DFT results

Within PET-MAD-S 1.6 (machine-learned potential), B11 AgTi (space group P4/nmm) (ε_[100] = +1.5%, uniaxial) is found to have a cell volume per atom of 17 Å3/atom. Experimentally, unstrained AgTi (P4/mmm) has a volume of 17.17 Å³/atom (diffraction).
Within bond-order (force field), ordered Cd0.5Zn0.5Te (space group Pmm2) (+1.5% equibiaxial strain in (001)) is found to have an E(ε) − E(0) of 2.353 meV/atom and an average in-plane stress (tensile positive) of 0.816 GPa.
Within r²SCAN, AuInBr4 (space group R-3m) (remark: doubtful: it includes the strain energy of another functional's geometry) is found to have a formation energy from the elements of -0.5 eV/atom.
intermetallic Ti3TaNb4Ru8 (space group P4mm) (+0.5% equibiaxial strain in (100)) was studied in GGA-PBE, where its electronic DOS in a window of about ±0.4 eV centered on the Fermi energy equals 0.788 states/eV per atom and its average in-plane stress (tensile positive) equals 1.963 GPa.
Within r²SCAN, Cd2PCl (space group R-3m) is found to have a formation energy from the elements of -0.5 eV/atom.
Within PET-OMat-S (machine-learned potential), Cs2HfPCl (space group P-6m2) is found to have a formation energy from the elements of -0.8 eV/atom.
intermetallic WCo3 (space group Pmmm) (ferromagnetic) was studied in GGA-PBEsol, where its formation energy from the elements equals 0.0 eV/atom.
Within MACE-MPA-0 (machine-learned potential), Li6CdCl8 (space group Fm-3m) is found to have a longitudinal sound velocity vl (polycrystalline) of 4.686 km s⁻¹, a S-wave velocity of the polycrystalline material of 2.653 km s⁻¹ and a θD from elastic constants of 328.6 K.
Within GGA-PBE, Ga3AlP2As2 (space group Cm) (+0.75% uniaxial strain along [001]) (remark: doubtful) is found to have a total (electronic + ionic) dielectric constant of 14.
Al3PAs2 (space group Cm) was studied in WC, where its hole effective mass mh* harmonically averaged over directions equals 0.266 m_0 and its energy relative to the Imm2 ordering equals 1.798 meV/atom.
Within r²SCAN+rVV10, BiSnSbSe4 (space group R3m) (remark: doubtful: it includes the strain energy of another functional's geometry) is found to have a formation energy from the elements of -0.4 eV/atom.
Within rev-vdW-DF2, ordered GeS0.5Se0.5 (space group Pmn21) (+1.6% equibiaxial strain in (010)) is found to have a maximum first-shell bond length around selenium of 2.597 Å and a strain along the (010) plane normal of -0.697 %.
Sn4S2SeTe (space group Pm) (at the lattice parameters of Ge4S2SeTe) was studied in r²SCAN+rVV10, where its average nearest-neighbor distance equals 2.638 Å and its mean radius of the first coordination shell around the tin site equals 2.638 Å.
Within MACE-MPA-0 (machine-learned potential), ScPO4 (space group I-4) (at the lattice parameters of AlPO4) (remark: without LO-TO splitting) is found to have a top zone-centre optical mode of 985 cm-1.
ordered Ga0.75Al0.25P (space group Amm2) (at 6 GPa) was studied in GGA-PBEsol (remark: doubtful), where its electron band mass equals 0.40 m_0.
Within GGA-PBE, Hg (space group P6/mmm) (+1.6% strain along [0001], no Poisson relaxation) (remark: doubtful) is found to have an electronic DOS in a window of about ±0.2 eV centered on the Fermi energy of 0.147 states/eV per atom.
Within optB86b-vdW, intermetallic MnZn (space group Pm-3m) is found to have a magnetic moment of 1.4 μ_B/atom.
the mercury oxide Hg2O (space group Pn-3m) was studied in r²SCAN, where its a-axis lattice constant equals 5.192 Å, its mass density equals 9.899 g cm⁻³, its average nearest-neighbor distance equals 2.248 Å, its minimum distance from Hg to its nearest neighbors equals 2.248 Å and its maximum first-shell bond length around mercury equals 2.248 Å.
Within LDA, HfZr2S6 (space group P-3m1) (-1.2% biaxial strain in the (10-10) plane) is found to have a cell volume per atom of 18 Å3/atom.
the lanthanum yttrium telluride LaYTe6 (space group Amm2) (+0.8% equibiaxial strain in (001)) was studied in PBE+D3(BJ), where its E(ε) − E(0) equals 1.701 meV/atom and its average in-plane stress (tensile positive) equals 1.125 GPa.
Within PBE+D3(BJ), S (space group P3121) (remark: without LO-TO splitting) is found to have a top zone-centre optical mode of 464 cm-1. Experiment gives S (orthorhombic (rhombic), Fddd) a highest zone-centre phonon of 473 cm⁻¹ (polycrystal, 300 K, Raman-active Ag internal mode, Raman scattering).
Within optB86b-vdW, ZnCdSSe (space group Pmm2) is found to have a computed Eg^dir of 0.812 eV. In the lab, Cd0.5Zn0.5S0.5Se0.5 (wurtzite, P63mc) shows a band gap of 2.45 eV (film, 300 K, optical transmission).
K2CuGaH6 (space group Fm-3m) (at 3 GPa) was studied in GGA-PBE, where its cell volume per atom equals 11 Å3/atom.
A 2D form of tin oxide SnO was studied in GGA-PBE, where its computed band-gap energy equals 3.1 eV.
Within PET-OMAD-S (machine-learned potential), the tantalum tungsten rhenium phosphide TaWReP3 (space group Cm) is found to have a bulk modulus K of 233 GPa.
Within GGA-PBE, SbF3 (space group Fm-3m) is found to have an electron band mass of 0.52 m_0.
Ga2MgGeN4 (space group I-4) (-1.5% equibiaxial strain in (110)) was studied in GGA-PBEsol, where its lowest zone-centre optic mode frequency (negative when imaginary) equals 199.7 cm-1 and its mean electronic dielectric constant ε∞ equals 5.564.
Nb3TaC2N2 (space group C2/m) (+4.5% equibiaxial strain in (100)) was studied in AM05, where its cell volume per atom equals 11 Å3/atom.
Within LDA, YGaAl2N4 (space group P-42m) is found to have a computed band-gap energy of 1.9 eV.
YFe5 (space group P6/mmm) was studied in GGA-PBE, where its electronic DOS in a window of about ±0.2 eV centered on the Fermi energy equals 0.862 states/eV per atom, its spin polarization P close to the Fermi level equals 5.11 % and its maximum site-projected spin moment equals 1.986 μB.
Within LDA, MgGeSi2As4 (space group I-4) is found to have a formation energy from the elements of 0.0 eV/atom.
Within GGA-PBE, K3Au3Sb2 (space group R-3m) (+1.5% uniaxial strain along [0001], other dimensions held) (remark: without LO-TO splitting) is found to have a top zone-centre optical mode of 177 cm-1.